DFT results

Task: estimate the PBEsol result for a sheet of RhClI2.
Answer: calculated widest gap near the Fermi level 1.223 eV and calculated gap between filled and empty levels 1.223 eV

Task: estimate the PBEsol result for the point defect Co(Sn) in Ruddlesden-Popper barium orthostannate (No. 139) (sublattice concentration 1/5) (remark: doubtful).
Answer: calculated widest gap near the Fermi level 0.788 eV

Task: estimate the rev-vdW-DF2 result for Ge₂Bi₃SbTe₈ (No. 1).
Answer: calculated widest gap near the Fermi level 0.570 eV and calculated gap between filled and empty levels 0.570 eV

Task: estimate the WC result for the point defect Si(Ge)× in SnGe₄SiN₈ (No. 216) (supercell of 28 atoms).
Answer: calculated widest gap near the Fermi level 1.882 eV and calculated gap between filled and empty levels 1.882 eV

Q: What does PBEsol give for the point defect V(Rb)× in TaCuRb₂S₄ (No. 70) (supercell of 32 atoms)?
A: The calculated widest gap near the Fermi level is 2.307 eV and the calculated gap between filled and empty levels is 0.000 eV.

Task: estimate the HSE06 result for the point defect Ga(Al) (site 1 of 2) in Al₃InP₄ (No. 115) (sublattice concentration 1/12).
Answer: calculated widest gap near the Fermi level 2.220 eV and calculated gap between filled and empty levels 2.220 eV

Q: What does SCAN0 give for a neutral K-on-Rb antisite in Rb2K2OBr2 (I4/mmm) (35-atom cell)?
A: The calculated widest gap near the Fermi level is 3.003 eV and the calculated gap between filled and empty levels is 3.003 eV.

Q: What does HSE06 give for the point defect Si(Ga) in BiGaPt₂Zr₂ (No. 122) (sublattice concentration 1/4)?
A: The calculated widest gap near the Fermi level is 1.192 eV and the calculated gap between filled and empty levels is 0.000 eV.

In the lab, undoped Lu2Si2O7 (C2/m) shows an optical gap of 7.15 eV (10 K, exciton peak in synchrotron VUV luminescence excitation).
Q: What does DD-RSH-CAM give for the point defect Cr(Si) in beta-lutetium pyrosilicate (sublattice concentration 1/6)?
A: The calculated widest gap near the Fermi level is 7.483 eV, the calculated gap between filled and empty levels is 7.483 eV, the net spin moment of the cell is 2 μB and the largest spin moment on one atom is 1.747 μB.

Task: estimate the r2SCAN+rVV10 result for a neutral Bi vacancy (6-fold site) in MnBi2S4 (C2/m) (28-atom cell) (remark: not the ground state).
Answer: calculated widest gap near the Fermi level 0.457 eV and calculated gap between filled and empty levels 0.000 eV

Q: What does r2SCAN+D3(BJ) give for Sr₆SeTe₅ (No. 12)?
A: The calculated widest gap near the Fermi level is 2.157 eV and the calculated gap between filled and empty levels is 2.157 eV.

Q: What does HISS give for SnV₃O₈ (No. 1)?
A: The calculated widest gap near the Fermi level is 3.133 eV, the calculated gap between filled and empty levels is 3.133 eV and the largest spin moment on one atom is 0.854 μB.

When undoped Cs2AgBiBr6 (double perovskite, Fm-3m) is measured, the band gap is 1.95 eV (single crystal, indirect).
Q: What does BLYP+D3 give for the point defect Mg(Bi) in cubic cesium silver bismuth bromide (sublattice concentration 1/4)?
A: The calculated widest gap near the Fermi level is 1.238 eV and the calculated gap between filled and empty levels is 0.000 eV.

Measurements on undoped AgGaSe2 (I-42d) find a band gap of 1.79 eV (single crystal, 80 K, optical absorption edge).
Task: estimate the PBEsol result for the point defect Al(Ga) in chalcopyrite silver gallium selenide (sublattice concentration 1/10).
Answer: calculated widest gap near the Fermi level 0.309 eV and calculated gap between filled and empty levels 0.309 eV

Q: What does r2SCAN0 give for Cu₂Mg₂Sr₃As₄ (No. 164)?
A: The calculated widest gap near the Fermi level is 1.805 eV and the calculated gap between filled and empty levels is 1.805 eV.

Experimentally, undoped Al2S3 (P61) has a band gap of 4.1 eV.
Q: What does r2SCAN+rVV10 give for a neutral S vacancy (site 2 of 3) in Al2S3 (C2/m) (60-atom cell)?
A: The calculated widest gap near the Fermi level is 1.504 eV and the calculated gap between filled and empty levels is 1.504 eV.

Measurements on undoped HfO2 (amorphous) find a band gap of 5.7 eV (electron energy loss spectroscopy).
Q: What does SCAN0 give for the point defect Pd(Hf) in cotunnite hafnium oxide (sublattice concentration 1/8)?
A: The calculated widest gap near the Fermi level is 4.430 eV and the calculated gap between filled and empty levels is 4.430 eV.

In experiments on undoped Cu2ZnSiS4 (orthorhombic wurtz-stannite, Pmn21), the optical gap is 3.25 eV (optical band edge).
Task: estimate the LC-ωPBE result for the point defect Ti(Si) in wurtzite-stannite copper zinc silicon sulfide (sublattice concentration 1/4).
Answer: calculated widest gap near the Fermi level 7.069 eV and calculated gap between filled and empty levels 7.069 eV

As measured, undoped CdAs2 (I4122) has a band gap of 1.0 eV (approximate value, crystalline).
Task: estimate the r2SCAN result for Zn substituting for As in CdAs2 (I4122) (1 in 16).
Answer: calculated widest gap near the Fermi level 0.555 eV and calculated gap between filled and empty levels 0.000 eV

Task: estimate the PBEsol result for the point defect V(Te)× (next to 1 Hg and 3 Zn) in Zn₃HgSeTe₃ (No. 38) (supercell of 32 atoms).
Answer: calculated widest gap near the Fermi level 0.393 eV and calculated gap between filled and empty levels 0.393 eV

Task: estimate the RS-DDH result for the point defect Ga(Al) (site 2 of 2) in Al₂In₃Sb₅ (No. 160) (sublattice concentration 1/8).
Answer: calculated widest gap near the Fermi level 0.561 eV and calculated gap between filled and empty levels 0.561 eV

Task: estimate the LDA result for the point defect In(Al) in Al₂CS (No. 115) (sublattice concentration 1/16).
Answer: calculated widest gap near the Fermi level 0.421 eV and calculated gap between filled and empty levels 0.421 eV

Task: estimate the PBE0 result for the point defect Sb(Se) (next to 1 Cu and 1 Nb) in NbCu₂KSe₄ (No. 6) (sublattice concentration 1/16).
Answer: calculated widest gap near the Fermi level 1.722 eV, calculated gap between filled and empty levels 1.722 eV, net spin moment of the cell 1 μB and largest spin moment on one atom 0.439 μB

Q: What does LDA give for P substituting for N (site 1 of 6) in YSc3In2N6 (P3m1) (1 in 24)?
A: The calculated widest gap near the Fermi level is 0.279 eV and the calculated gap between filled and empty levels is 0.279 eV.

Q: What does rVV10 give for LiZnCl3 (C2/m)?
A: The calculated widest gap near the Fermi level is 3.906 eV and the calculated gap between filled and empty levels is 3.906 eV.

Task: estimate the TASK result for the point defect Sb(Si) in Sn₃Si₃N₈ (No. 174) (sublattice concentration 1/6).
Answer: calculated widest gap near the Fermi level 1.511 eV and calculated gap between filled and empty levels 0.000 eV

Q: What does r2SCAN+rVV10 give for the point defect Nᵢ× in GeSi₅N₈ (No. 82) (supercell of 28 atoms) (remark: doubtful)?
A: The calculated widest gap near the Fermi level is 1.544 eV.

Q: What does PBEsol give for KBa2TlI6 (R3)?
A: The calculated widest gap near the Fermi level is 3.827 eV and the calculated gap between filled and empty levels is 3.827 eV.

Task: estimate the HSE06 result for the point defect S(O) (3-fold site) in a sheet of MnTeMoO₆ (sublattice concentration 1/24) (remark: not the ground state).
Answer: calculated widest gap near the Fermi level 2.171 eV, calculated gap between filled and empty levels 2.171 eV, net spin moment of the cell 20 μB and largest spin moment on one atom 4.391 μB

Q: What does HSE06 give for the point defect V(I)× (4-fold site) in BiBa₄I₅ (No. 71) (supercell of 30 atoms)?
A: The calculated widest gap near the Fermi level is 1.224 eV, the calculated gap between filled and empty levels is 0.358 eV, the net spin moment of the cell is 1 μB and the largest spin moment on one atom is 0.037 μB.

Experimentally, SiO2 (phase not stated) has a band gap of 9.0 eV (300 K).
Task: estimate the HSE06 result for silica (SiO₂) (No. 12).
Answer: calculated widest gap near the Fermi level 7.337 eV and calculated gap between filled and empty levels 7.337 eV

Task: estimate the r2SCANh result for In₈P₇Sb (No. 160).
Answer: calculated widest gap near the Fermi level 0.231 eV and calculated gap between filled and empty levels 0.231 eV